Task: estimate the r2SCAN result for V3Co in Pm-3n (-2% biaxial strain in the (110) plane).
Answer: volume 12.0 Å³/atom

Q: What does r2SCAN give for triclinic V9S8 in P1?
A: The volume is 14.9 Å³/atom.

Q: What does r2SCANh give for ilmenite-type VCuO3 in R-3 (+3% strain applied along the [0001] axis)?
A: The calculated energy gap is 1.27 eV.

When unstrained FeCo (Pm-3m) is measured, the volume is 11.66 Å³/atom (diffraction).
Q: What does PBEsol give for B2 FeCo in Pm-3m ((110) biaxial strain, ε = +1.5%)?
A: The volume is 11.2 Å³/atom.

Q: What does rVV10 give for tetragonal CO2 in P42/mnm (remark: doubtful)?
A: The directionally averaged hole effective mass (harmonic mean) is 3.227 mₑ.

Task: estimate the PBEsol result for monoclinic YNa2AsO4 in P2/m.
Answer: volume 12.9 Å³/atom

Task: estimate the HSE06 result for orthorhombic TaNb11 in Cmmm (at 6 GPa).
Answer: calculated energy gap 0.00 eV

Q: What does PBEsol give for tetragonal ordered Zr0.75Ti0.25O2 in I-42m ((001) biaxial strain, ε = +1.6%) (remark: doubtful)?
A: The directionally averaged hole effective mass (harmonic mean) is 1.671 mₑ.

Q: What does PBEsol give for monoclinic SnPb7S6Se2 in P2/m ((100) biaxial strain, ε = +1.5%)?
A: The E_strained − E_unstrained is 3.301 meV per atom and the average in-plane stress (tensile positive) is 1.428 GPa.

Q: What does revPBE0 give for trigonal Cd6Cs3Rb3AsP5 in P31m (-2.25% strain applied along the [1-100] axis)?
A: The calculated energy gap is 1.47 eV.

Q: What does GAM give for cubic Ni7Rh in Fm-3m?
A: The net magnetization is 0.75 μ_B/atom.

Measurements on Ba2MnMoO6 (cubic rock-salt-ordered double perovskite, Fm-3m) at ambient pressure find an ordered moment of 4.04 μB (powder, for Mn, neutron diffraction).
Q: What does r2SCAN give for Ba2MnMoO6 in Fm-3m (at 10 GPa) (remark: doubtful)?
A: The electronic density of states near the Fermi level (within about 0.2 eV) is 0.340 states/eV per atom, the DOS spin polarization near EF is -38.94 % and the maximum local spin moment is 2.756 μB.